Pb3HgSe4 [R-3m] by PBEsol → mean atomic volume 26.9 Å3/atom
CrPbO4 [Cmmm], under biaxial strain of -0.5% in the (001) plane by SevenNet-l3i5 (machine-learned potential) → mean atomic volume 12.1 Å3/atom; vs experimental value: unstrained CrPbO4 (P21/c): volume = 14.67 Å³/atom (diffraction)
AgCdSb3 [I4mm] by rVV10 → mean atomic volume 27.4 Å3/atom
ordered HgSe0.5Te0.5 [P3m1] by PET-OMat-S (machine-learned potential) → mean atomic volume 33.9 Å3/atom
ordered Mg0.25Zn0.75O [R-3m] by r²SCAN → mean atomic volume 9.6 Å3/atom
Sr4As2O [I4/mmm] by MACE-MPA-0 (machine-learned potential) → mean atomic volume 27.9 Å3/atom
ordered ZnSe0.2Te0.8 [R3m] by PET-OMAD-S (machine-learned potential) → mean atomic volume 26.9 Å3/atom
In2TeO3 [Pma2] by rVV10 → mean atomic volume 21.7 Å3/atom